Computed values

crystal & space group & method & formation energy per atom [eV atom⁻¹] & observed \\
\hline
EuAu5In & I-4m2 & r²SCAN & -0.50 & - \\
Mg$_2$Pt$_2$In & C2/c & r²SCAN & -0.70 & - \\
PdSnSe$_2$ & Pmn2$_1$ & r²SCAN & -0.41 & - \\
ordered Hf$_{0.5}$Ti$_{0.5}$Pd & P4/mmm & r²SCAN & -0.57 & - \\
Sr2IrNbO6 & P21/m & r²SCAN & -2.59 & - \\
AgCuPu$_2$O$_8$ & P$\bar{1}$ & r2SCAN+U & -1.84 & - \\
EuYIn$_2$ & P4/mmm & r²SCAN & -0.61 & - \\
MnPd$_3$Zn$_2$ & P4/mmm & r²SCAN & -0.58 & - \\
LaPd$_5$In$_2$ & Immm & r²SCAN & -0.66 & - \\
GaIrS & Pmn2$_1$ & r²SCAN & -0.51 & - \\
Rh4Zn3Ga & P4/mmm & r²SCAN & -0.57 & - \\
La4Ga3 & R-3m & r²SCAN & -0.50 & - \\
MgTiPtZn & F$\bar{4}$3m & r²SCAN & -0.59 & - \\
Y3Au4Al4 & Immm & r²SCAN & -0.75 & - \\
Sr$_2$ZnHfS$_5$ & Cmc2$_1$ & r²SCAN & -1.91 & - \\
BaAg$_3$In$_4$ & P4/mmm & r²SCAN & -0.26 & - \\
Y$_6$C$_2$NTe$_3$ & C2/m & r²SCAN & -1.27 & - \\
Ti$_5$Sn$_4$ & P6$_3$/mcm & r²SCAN & -0.38 & - \\
Hf$_3$Rh$_2$Ir & P$\bar{3}$m1 & r²SCAN & -0.92 & - \\
CuInS2 & R3m & r²SCAN & -0.57 & CuInS2 (I-42d): formation enthalpy = -221.7 kJ/mol \\
Hf2WIn & P4/mmm & r²SCAN & -0.18 & - \\
SrPdTe & P63/mmc & r2SCAN+rVV10 & -1.29 & - \\
NiTh$_5$Se$_4$ & I4/m & r2SCAN+rVV10 & -1.49 & - \\
C$_4$H$_9$NO$_2$ & C2/c & r2SCAN+rVV10 & -0.47 & - \\